Calculated properties

Calculations on cubic YZrFe4 (space group F-43m) with r²SCAN yield a magnetic moment of 1.17 Bohr magnetons per atom.
With PBEsol+DMFT at 600 K, we obtain for trigonal BaAg2MnV2O8 (space group P-3) a relative DMFT spectral weight of the magnetic ions at the poorer gap edge (taken as 0 for no gap or a gap set by a wide band) of 1 %.
Calculations on tetragonal BaNiSn3 (space group I4mm) with r²SCAN yield a shear modulus G of 35 GPa and an E-modulus of 88 GPa.
With r2SCAN+U+rVV10, we obtain for triclinic Bi17W3O34 (space group P1) a compression modulus of 60 GPa.
Calculations on rhombohedral TiNb3O6 (space group R-3) with r²SCAN yield a shear modulus G of 79 GPa and an E-modulus of 205 GPa.
Calculations on monoclinic TeBr (space group C2/m) with r2SCAN+rVV10 yield a compression modulus of 17 GPa.
With HSE, we obtain for rhombohedral ordered MgTe0.5Se0.5 (space group R3m) a calculated min. direct gap of 2.63 eV.
With diffusion Monte Carlo on cohesion (with LDA's fixed nodes, against r2SCAN+rVV10), we obtain for rock-salt CaS (space group Fm-3m) a ΔE_coh (DMC − DFT) of -0.27 eV atom⁻¹.
With diffusion Monte Carlo on cohesion (with LDA's fixed nodes, against r2SCAN), we obtain for CaAl2S4 (space group Fddd) a ΔE_coh (DMC − DFT) of -0.05 eV atom⁻¹.
Calculations on rhombohedral Mn3WO6 (space group R-3) with r2SCAN+U (remark: the magnetic order is undecided) yield a magnetic moment of 0.50 Bohr magnetons per atom.
With r²SCAN, we obtain for monoclinic TiV2C3 (space group C2/m) a shear modulus G of 220 GPa and an E-modulus of 531 GPa.
Calculations on rhombohedral Ca3RuO6 (space group R-3) (double counting: following, kelvin: 600) with r2SCAN+DMFT at 600 K, paramagnetic yield an energy gap from paramagnetic DMFT of 0.0 eV, a maximum single-axis long-lived local moment of the paramagnetic phase from DMFT of 2.02 Bohr magnetons and a max. local √⟨m_z²⟩ (DMFT) of 2.42 Bohr magnetons.
With r²SCAN, we obtain for orthorhombic Sc3Au4Zn2 (space group Amm2) a cell volume per atom of 18.4 Å^3/atom.
With AFQMC on cohesion (with the RPA's size correction), we obtain for rhombohedral Li4CdO3 (space group R-3m) a cohesive energy from auxiliary-field quantum Monte Carlo of 3.77 eV atom⁻¹ and a relative correlation contribution to the cohesive energy of 37 %.
Calculations on orthorhombic MgVO3 (space group Cmcm) with HSE yield an E_f of -2.78 eV atom⁻¹.
Calculations on the hexagonal ZrNiGa (0001) surface (space group P-62c) (treated as non-magnetic) with r²SCAN yield a surface energy of 2.14 J m-2.
Calculations on hexagonal Mg2Ir12Si7 (space group P-6) with r²SCAN yield an E_f of -0.64 eV atom⁻¹.
With r²SCAN, we obtain for the tetragonal MgSnP2 (001) surface (space group I-42d) a surface energy of 0.86 J m-2.
Calculations on tetragonal Ti5Fe3 (space group P4/mmm) with r²SCAN yield a shear modulus G of 83 GPa and an E-modulus of 212 GPa.
Calculations on Ni4Cd (space group I4/m) with r²SCAN yield a shear modulus G of 60 GPa and an E-modulus of 161 GPa.
With r²SCAN, we obtain for the (110) surface of Nb5Te4 (space group I4/m) a vacuum work function of 3.85 eV.
Calculations on tetragonal CdBeS2 (space group I-42d) with an optimally tuned hybrid (PBE-based, with a spin-orbit correction) yield a calculated difference between the minimum direct gap and the fundamental gap with the optimally tuned hybrid functional of 0.00 eV.
With r²SCAN, we obtain for CsCl-type MgPd (treated as non-magnetic) a cell volume per atom of 15.7 Å^3/atom. As measured, MgPd (Pm-3m) has a volume of 15.19 Å³/atom (diffraction).
Calculations on Ca2BiGaO6 (space group R3) with AFQMC on cohesion (against r2SCAN) yield a ΔE_coh (AFQMC − DFT) of -0.09 eV atom⁻¹.